1. PbSiAs2 [R3m], sheet, 2L: PBE+D3(BJ) (remark: doubtful) work function φ 3.71 eV
2. 1T-VTe2, sheet, 3L: PBE+D3(BJ) work function φ 4.58 eV; vs experiment: VTe2 (P-3m1): work function = 4.7 eV (film, 1 layer, (001) face, 300 K, synchrotron photoemission)
3. beryllium titanium boride BeTiB [P-6m2], (11-20) surface plane, slab thickness = 4.9 Å: LDA work function φ 4.51 eV
4. CoNiGeSi [Pmc21], (010) surface plane, slab thickness = 5.8 Å: PBEsol work function φ 4.39 eV